Computed values

When C2 Gd1 Ni1 [Amm2] is calculated with DFT-r2SCAN, the highest magnetic moment on any atom is 6.99 μ_B, the magnetic polarization J is 0.00 T, the unsigned degree of spin polarisation at E$_F$ is 0.00 % and the energy of the lowest non-ferromagnetic order relative to the ferromagnetic state is -7 meV per magnetic atom.
When YPd5Sn [P4/mmm] is calculated with DFT-r2SCAN, the volume per atom is 18.0 Å³ per atom.
When C2 N3 Sc8 [C2/m] is calculated with DFT-PBEsol, the Allen–Dynes logarithmic average frequency is 30.9 meV, the defect-free London length λ$_L$ is 120 nm, the ξ$_0$ (clean limit) is 40 nm, the superconducting gap variation over the Fermi surface is 52 % and the λ × mean-squared phonon energy is 764 meV².
When O6 S1 Y2 [P2$_1$2$_1$2$_1$] is calculated with DFT-r2SCAN, the electronic dielectric permittivity ε$_{el}$ (r2SCAN meta-GGA) is 3.80.
We ran r2SCAN+rVV10 on Tl3TaSe4 [I-43m] and found that its total magnetic moment per atom is 0.00 μB/atom.
We ran DFT-PBEsol on the Ga2 O1 Y4 (010) surface [P2$_1$/m] and found that its work function Φ is 2.54 eV.
When ordered CdTe$_{0.2}$S$_{0.8}$ [I-4] (temperature: 600, bands: hse06, carriers: electrons, doping: 19) is calculated with strained cells' levels (r2SCAN, without spin-orbit coupling), the electron deformation potential is 4.2 eV.
We ran HSE06+D3 on silver thioarsenate [Pmn2$_1$] and found that its volume per atom is 21.7 Å³ per atom. In the lab, it shows a volume of 22.33 Å³/atom (diffraction).
We ran DFT-r2SCAN on the orthorhombic molybdenum digermanide (101) surface and found that its work function Φ is 4.55 eV.
When AgAlSiSe4 [I-4] is calculated with r2SCAN+rVV10, the rigidity modulus is 17 GPa and the modulus of elasticity is 44 GPa.
We ran r2SCAN+rVV10 on aluminum monotelluride [P6$_3$/mmc] and found that its phononic thermal conductivity κ$_{ph}$ parallel to the crystallographic a axis at room temperature from the BTE at the r2SCAN level is 24.44 W/mK, its lattice contribution to the thermal conductivity along b at room temperature (Boltzmann transport, r2SCAN meta-GGA) is 24.44 W/mK, its c-axis κ$_{lat}$ at room temperature from first-principles Boltzmann transport (r²SCAN) is 1.78 W/mK, its phonon mean free path at which the normalized cumulative κ$_L$ reaches 0.5 (BTE with r2SCAN, T = 300 K) is 103.4 nm, its κ$_L$ (avg., isotopically pure, 300 K, r2SCAN-BTE) is 19.11 W/mK and its four-phonon (4ph) share of scattering among the phonons responsible for heat transport at room temperature from the Peierls–Boltzmann equation in r2SCAN is 14.7 %.
We ran Boltzmann equation in PET-MAD, on a structure that the potential relaxed and DFT didn't on AgIn5Se8 [P-42m] (temperature: 300) and found that its directionally averaged lattice contribution to the thermal conductivity at room temperature (MLFF + BTE) is 1.96 W/mK, its largest eigenvalue of the κ$_l$ tensor at room temperature (MLIP + BTE) is 2.43 W/mK, its κ$_L$ along the lowest-κ direction at room temperature (MLIP, BTE) is 1.02 W/mK, its MLIP-based Boltzmann-transport lattice thermal conductivity anisotropy (highest/lowest direction) at room temperature is 2.38, its directionally averaged lattice thermal conductivity κ$_L$ of the isotopically pure crystal at room temperature from the phonon BTE with an ML potential is 1.98 W/mK and its phonon ⟨Γ/ω⟩ at room temperature (MLIP, BTE) is 2.23 %.
We ran optB86b-vdW on 3R-calcium digermanide and found that its ρ is 4.32 g cm⁻³, its formation energy with respect to competing phases is -38 meV per atom and its DOS at E$_F$ is 0.17 per eV per atom.
We ran DFT-r2SCAN on ZnAl5O8 [F-43m] and found that its polarization contrast in reflectance at 633 nm is 0 points and its red-green coordinate a* minus yellow-blue coordinate b* is 38.4.
When Ag2 Ca1 S2 [P-3m1] is calculated with DFT-r2SCAN, the rigidity modulus is 29 GPa and the modulus of elasticity is 76 GPa.
We ran DFT-r2SCAN on Ca1 N2 Si2 Sr2 [P2$_1$/m] and found that its ρ is 3.42 g cm⁻³, its formation energy with respect to competing phases is 102 meV per atom, its E$_{coh}$ is 4.44 eV per atom and its DOS at E$_F$ is 0.15 per eV per atom.